CuAl₂ [I4/mmm] by EAM (force field) (remark: without LO-TO splitting) -> top zone-centre optical mode 323 cm⁻¹
SnSi₁₁ [P4̄m2], +1% (001) biaxial strain by PBEsol (remark: without LO-TO splitting) -> top zone-centre optical mode 488 cm⁻¹
In₃SbS₄ [I4̄2m] by MACE-MPA-0 (machine-learned potential) (remark: doubtful: it relaxed to a cell whose proportions differ from the given one's by over 8%; without LO-TO splitting) -> top zone-centre optical mode 265 cm⁻¹
Hf₂BiLiO₆ [I4̄2m] by MACE-MPA-0 (machine-learned potential) (remark: without LO-TO splitting) -> top zone-centre optical mode 799 cm⁻¹
Ga3PSb2 [I-4m2], on the lattice of In3PSb2 by SevenNet-0 (machine-learned potential) (remark: without LO-TO splitting) -> top zone-centre optical mode 227 cm⁻¹
ordered HgSe₀.₄Te₀.₆ [R3m], +1% (001) biaxial strain by PBE (remark: without LO-TO splitting) -> top zone-centre optical mode 149 cm⁻¹
coesite (SiO₂), -4.5% biaxial strain in (001), no Poisson relaxation by non-SCC DFTB (tight binding) (remark: without LO-TO splitting) -> top zone-centre optical mode 1369 cm⁻¹ [experiment: unstrained SiO2 (P42/mnm): highest zone-centre phonon = 966.2 cm⁻¹ (Raman)]
SiGe [P3m1], at 4 GPa by rev-vdW-DF2 (remark: without LO-TO splitting) -> top zone-centre optical mode 502 cm⁻¹ [experiment: Si0.5Ge0.5 (diamond-type random alloy, Fd-3m): highest zone-centre phonon = 490 cm⁻¹ (film, 300 K, Raman scattering)]
SnCa₂PCl₃ [P4/mmm] by PET-MAD-S 1.6 (machine-learned potential) (remark: without LO-TO splitting) -> top zone-centre optical mode 262 cm⁻¹
B2 AlIr [Pm3̄m], uniaxially strained by -2% along [111] by MACE-MPA-0 (machine-learned potential) (remark: without LO-TO splitting) -> top zone-centre optical mode 295 cm⁻¹
Sc₂SeTe₂ [R3m] by LDA (remark: without LO-TO splitting) -> top zone-centre optical mode 267 cm⁻¹
GaCr₃O [Pm3̄m], pressure: 5 GPa by PBEsol (remark: without LO-TO splitting) -> top zone-centre optical mode 538 cm⁻¹